Computed values

Pb2ThO4 (P-3m1)
functional: r²SCAN
electron effective mass: 0.53 m_e

Li2NiF4 (I4/mmm), compare: mixture
functional: RPBE against the same mixture
energy in RPBE above the mixture of its competing phases: 15 meV per atom

Na2S (P63/mmc)
functional: HSE06
calculated band gap: 2.80 eV

MnBr2 (manganous bromide) (P-3m1)
functional: r2SCAN+U
remark: or more
electron mass in the heaviest direction: 50 mₑ
hole mass in the heaviest direction: 50 mₑ

SiHCl (Pnma)
functional: r2SCAN+rVV10
density: 1.70 g/cm³
cohesive energy: 3.37 eV/atom

LiBiCl4 (P2/c)
functional: r2SCAN+rVV10
static dielectric constant: 14.4

RhIrCuSn (F-43m)
functional: PBEsol
volume: 14.5 Å³/atom

demicheleite-(Br) (bismuth thiobromide) (Pnma)
functional: vdW-DF-cx
formation energy: -0.59 eV/atom
measured: formation enthalpy = -168 kJ/mol (give or take 0.02, at 298 K, from decomposition pressures)

LiCuAl (P63/mmc)
functional: r²SCAN
width of the hyperbolic range of photon energy: 0.00 eV
chroma C*: 12
lightness L*: 83
redness a*: 12
yellowness b*: 0.00
least plasma energy over polarisations: 6.87 eV

Cs2Ga18Se19 (P-6)
functional: r2SCAN, of the electrons alone, at long wavelengths
refractive index: 2.238
birefringence: 0.620

SnClF (stannous chlorofluoride) (Pna21)
functional: r2SCAN+rVV10
density: 4.55 g/cm³
cohesive energy: 3.73 eV/atom

InGeTe3 (R-3)
functional: HSE06+D3
calculated least direct gap: 1.05 eV
density: 6.42 g/cm³
energy above competing phases: -29 meV/atom